First-principles data

| compound | symmetry | system | lab value | theory | remark | result |
|---|---|---|---|---|---|---|
| ordered Zr<sub>0.125</sub>Hf<sub>0.875</sub>Si | Pmmm | under 8 GPa pressure | - | PBEsol | - | volume 16.1 Å^3/atom |
| FeSi-type CoSi | - | [001]–[110] shear strain: +1.5% | - | GFN1-xTB (tight binding) | - | strain energy per atom 0.545 meV/atom; shear component of the stress tensor 0.998 GPa |
| rock salt KCl | Fm-3m | - | highest zone-centre phonon = 145.4 cm⁻¹ | PBE | without LO-TO splitting | ω<sub>max</sub>(Γ) 126 1/cm |
| zirconium niobium silicide ZrNbSi<sub>4</sub> | Amm2 | - | - | SevenNet-0 (machine-learned potential) | - | ΔE<sub>f</sub> -0.58 eV/atom |